First-principles data

DFT (PBE) gives trigonal ordered Sn0.5Si0.5C (P3m1) a C13 of 45.69 GPa, a C33 of 390.3 GPa, a C44 of 98.07 GPa, an isotropic Poisson ratio (VRH) of 0.192, a calculated Vickers hardness (empirical relation) of 17.81 GPa and a longitudinal sound velocity vl (polycrystalline) of 7.679 km/s.
DFT (PBEsol) gives trigonal GaYN2 (P3m1) a C13 of 104.9 GPa, a C33 of 204.0 GPa, a C44 of 26.56 GPa, an isotropic Poisson ratio (VRH) of 0.366, a longitudinal sound velocity vl (polycrystalline) of 5.871 km/s and an isotropic aggregate VS of 2.700 km/s.
DFT (PBEsol) predicts that tetragonal In4YN5 (I4/m) has a C13 of 114.2 GPa, a C33 of 265.8 GPa, a C44 of 113.3 GPa, an isotropic Poisson ratio (VRH) of 0.258, a longitudinal sound velocity vl (polycrystalline) of 6.217 km/s and an isotropic aggregate VS of 3.553 km/s.
DFT (PBEsol) predicts that tetragonal ordered Sc0.5In0.5N (P4/mmm) has a C13 of 127.3 GPa, a C33 of 308.8 GPa and a C44 of 130.1 GPa.
optB88-vdW predicts that tetragonal PdHf2 (I4/mmm) has a C13 of 117.9 GPa, a C33 of 158.3 GPa, a C44 of 76.40 GPa, an isotropic Poisson ratio (VRH) of 0.320, a longitudinal sound velocity vl (polycrystalline) of 4.040 km/s and an isotropic aggregate VS of 2.081 km/s.
optB86b-vdW predicts that hexagonal close-packed elemental ruthenium has a C13 of 186.2 GPa, a C33 of 682.4 GPa, a C44 of 197.6 GPa, an isotropic Poisson ratio (VRH) of 0.243, a longitudinal sound velocity vl (polycrystalline) of 7.012 km/s and an isotropic aggregate VS of 4.084 km/s. When it is measured, the C13 is 167.9 GPa (hcp, single crystal, 173 K), the C33 is 624 GPa (hexagonal, single crystal, 298 K), the C44 is 180.6 GPa (hcp), the Poisson's ratio is 0.25 (hcp), the longitudinal speed of sound is 6534 m/s (hcp) and the transverse speed of sound is 3740 m/s (hcp).
DFT (PBEsol) gives Ag2AlGaSe4 (I-4) a C13 of 53.18 GPa, a C33 of 71.90 GPa, a C44 of 23.05 GPa, an isotropic Poisson ratio (VRH) of 0.364, a longitudinal sound velocity vl (polycrystalline) of 3.988 km/s and an isotropic aggregate VS of 1.843 km/s.
GFN1-xTB (tight binding) gives trigonal ordered Sn0.125Si0.875C (P3m1) a C13 of 81.82 GPa, a C33 of 437.4 GPa, a C44 of 98.38 GPa, an isotropic Poisson ratio (VRH) of 0.241, a calculated Vickers hardness (empirical relation) of 19.01 GPa and a longitudinal sound velocity vl (polycrystalline) of 9.984 km/s.
DFT (PBEsol) predicts that δ′-niobium(III) nitride (started as P63/mmc) has a C13 of 181.8 GPa, a C33 of 660.7 GPa, a C44 of 212.8 GPa, an isotropic Poisson ratio (VRH) of 0.246, a longitudinal sound velocity vl (polycrystalline) of 8.546 km/s and an isotropic aggregate VS of 4.963 km/s. Experimentally, NbN (hexagonal epsilon-NbN, P63/mmc) has a Poisson's ratio of 0.272 (ceramic, 300 K, ultrasonic interferometry), a longitudinal speed of sound of 8.77 km/s (ceramic, 300 K, ultrasonic interferometry) and a transverse speed of sound of 4.91 km/s (ceramic, 300 K, ultrasonic interferometry).
DFT (PBEsol) predicts that hexagonal ordered Ta0.5Nb0.5N (P-6m2) has a C13 of 186.2 GPa, a C33 of 672.5 GPa, a C44 of 219.8 GPa, an isotropic Poisson ratio (VRH) of 0.241, a longitudinal sound velocity vl (polycrystalline) of 7.345 km/s and an isotropic aggregate VS of 4.292 km/s.
DFT (PBE) predicts that tetragonal AlGa2ScN4 (P-42m) has a C13 of 133.0 GPa, a C33 of 219.8 GPa, a C44 of 104.3 GPa, an isotropic Poisson ratio (VRH) of 0.303, a longitudinal sound velocity vl (polycrystalline) of 7.607 km/s and an isotropic aggregate VS of 4.047 km/s.
DFT (PBE) predicts that WZ aluminium arsenide has a C13 of 31.81 GPa, a C33 of 141.0 GPa, a C44 of 31.62 GPa, an isotropic Poisson ratio (VRH) of 0.261, a calculated Vickers hardness (empirical relation) of 5.801 GPa and a longitudinal sound velocity vl (polycrystalline) of 5.750 km/s. When AlAs (F-43m) is measured, the longitudinal speed of sound is 5.7 km/s (approximate, derived from GaAs/AlAs superlattice line frequencies with elastic model, along growth axis, Raman folded acoustic phonons). When AlAs (zincblende, F-43m) is measured, the Poisson's ratio is 0.26 and the Vickers hardness is 5 GPa.
GFN1-xTB (tight binding) predicts that rhombohedral NbSSe (R3m) has a C13 of 43.15 GPa, a C33 of 215.8 GPa, a C44 of 17.63 GPa and an isotropic Poisson ratio (VRH) of 0.334.
DFT (PBE) predicts that tetragonal HfAl2SrO6 (P4/mmm) has a C13 of 106.5 GPa, a C33 of 347.1 GPa, a C44 of 141.3 GPa, an isotropic Poisson ratio (VRH) of 0.224, a longitudinal sound velocity vl (polycrystalline) of 7.368 km/s and an isotropic aggregate VS of 4.396 km/s.
DFT (PBE) gives tetragonal AlCo2Mo (P4/mmm) a C13 of 153.7 GPa, a C33 of 322.6 GPa, a C44 of 164.4 GPa, a direction-averaged Drude plasma frequency of 4.541 eV, an in-plane Drude plasma frequency of 4.692 eV and a Drude plasma energy ħω_p along the c axis of 4.225 eV.
DFT (PBEsol) predicts that rhombohedral AlInCdO4 (R3m) has a C13 of 127.2 GPa, a C33 of 291.0 GPa, a C44 of 23.62 GPa, an isotropic Poisson ratio (VRH) of 0.390, a longitudinal sound velocity vl (polycrystalline) of 5.901 km/s and an isotropic aggregate VS of 2.507 km/s.